[r²SCAN] KNaSe (Pnma): bulk modulus = 24 GPa
[r2SCAN+rVV10] ReTeS (F-43m): volume = 21 Å³ per atom [experiment: volume 21.11 Å³/atom (296 K, diffraction)]
[r2SCAN+U] Ni15O16 (Cmmm): largest atomic moment = 1.69 μB, magnetisation = 0.16 T, size of the spin polarisation at Fermi level = 100 %, lead of parallel spins over the best other order = -68 meV per magnetic atom
[r2SCAN+U] Li2O6TcW (Pc): energy of formation = -2.2 eV per atom
[r2SCAN+rVV10] Tl3CdSbO5 (P1): energy of formation = -1.2 eV per atom
[r2SCAN+U] BCo3O5 (P2/m): calculated band gap = 1.6 eV
[r2SCAN+U] Mn2F5 (C2/m): energy of formation = -2.8 eV per atom
[HSE] OSn (Pca21): calculated least direct gap = 2.99 eV [experiment: OSn (P4/nmm): smallest direct gap 2.27 eV]
[r²SCAN] CoO2 (Pa-3): energy of formation = -1.0 eV per atom
[r2SCAN+rVV10] Ga2Se4Sr (Cccm): energy of formation = -1.2 eV per atom
[r²SCAN] ThTi2Si2C (Pmma): density = 6.59 g/cm³, energy above competing phases = 74 meV/atom, cohesive energy = 6.16 eV/atom, states at Fermi level = 0.50 per eV per atom
[r²SCAN] Cl3CsTi (Imm2): volume = 28 Å³ per atom